Computed values

Q: What does DFT (PBEsol) give for half-Heusler PtMnSb?
A: The total magnetic moment per atom is 1.3 μB per atom.
Experiment gives it a saturation moment per atom of 1.38 μB.

Q: What does WC give for FeMo4S8 (F-43m, cubic)?
A: The total magnetic moment per atom is 0.3 μB per atom.

Q: What does DFT (PBE) give for half-Heusler NiGdSb?
A: The total magnetic moment per atom is 2.3 μB per atom.

Task: estimate the DFT-LDA result for FeNiHgPb (P4mm).
Answer: total magnetic moment per atom 0.7 μB per atom

Task: estimate the PBEsol+U result for TiFeLiO4 (C2, monoclinic).
Answer: total magnetic moment per atom 0.0 μB per atom
As measured, TiFeLiO4 (spinel, Fd-3m) has a saturation moment per atom of 0.011 μB (not the sample quenched from 1000 C).

Task: estimate the DFT (PBEsol) result for TaFePb2O6 (P4/mmm, tetragonal) (+0.8% biaxial strain in the (001) plane) (remark: not the ground state).
Answer: total magnetic moment per atom 0.4 μB per atom

Task: estimate the PBE+U result for Cs3KV2F12 (P-4m2).
Answer: total magnetic moment per atom 0.1 μB per atom

Task: estimate the PBEsol+U result for FeNaAsO4 (Pnma, orthorhombic) (remark: not the ground state).
Answer: total magnetic moment per atom 0.6 μB per atom

Q: What does DFT (PBE) give for Ba2LaRuO6 (R-3) (at 1.5 GPa)?
A: The total magnetic moment per atom is 0.3 μB per atom.

Q: What does PBE0 give for Co2ZnMgF10 (C2, monoclinic)?
A: The total magnetic moment per atom is 0.6 μB per atom.

Task: estimate the DFT (PBE) result for InGdN2 (R-3m, rhombohedral) (+1% biaxial strain in the (0001) plane).
Answer: total magnetic moment per atom 1.8 μB per atom

Task: estimate the DFT (PBEsol) result for Ga3Co2Ir (P4/mmm, tetragonal).
Answer: total magnetic moment per atom 0.1 μB per atom

Task: estimate the DFT-LDA result for hexagonal FeTe (P63/mmc).
Answer: total magnetic moment per atom 0.7 μB per atom

Q: What does DFT-LDA give for TiNaSSe (Pmm2, orthorhombic)?
A: The total magnetic moment per atom is 0.2 μB per atom.

Task: estimate the revPBE result for spinel GeFe2O4 (at 12 GPa).
Answer: total magnetic moment per atom 1.1 μB per atom

Task: estimate the HSE06 hybrid DFT result for Ba2H6CoO6 (P21/c, monoclinic) (+3.6% biaxial strain in the (010) plane).
Answer: total magnetic moment per atom 0.2 μB per atom

Task: estimate the DFT-LDA result for Mn3Cd2O8 (C2/m, monoclinic) (+3% biaxial strain in the (010) plane, other dimensions held).
Answer: total magnetic moment per atom 0.7 μB per atom

Task: estimate the DFT-LDA result for Zn2Co3 (R-3m, rhombohedral) (spins ferromagnetic).
Answer: total magnetic moment per atom 0.8 μB per atom

Q: What does DFT-LDA give for AlNdGe (I41md, tetragonal) (+1.2% biaxial strain in the (001) plane)?
A: The total magnetic moment per atom is 1.2 μB per atom.
When unstrained AlNdGe (tetragonal LaPtSi type, I41md) is measured, the saturation moment per atom is 0.9367 μB (1.8 K, high-field magnetisation).

Task: estimate the DFT-LDA result for Cu11Ag3Co2 (P3m1, trigonal) (-2.4% uniaxial strain along [0001]).
Answer: total magnetic moment per atom 0.2 μB per atom

Task: estimate the DFT-LDA result for rock-salt CrN (Fm-3m) (remark: not the ground state).
Answer: total magnetic moment per atom 0.7 μB per atom

Task: estimate the DFT (PBE) result for RuTaO4 (Cmmm, orthorhombic).
Answer: total magnetic moment per atom 0.1 μB per atom

Q: What does DFT (PBE) give for RhMn (Pm-3m) (remark: not the ground state)?
A: The total magnetic moment per atom is 0.0 μB per atom.

Task: estimate the DFT (PBEsol) result for Ti3VO6 (R3) (+2.25% uniaxial strain along [11-20], other dimensions held).
Answer: total magnetic moment per atom 0.1 μB per atom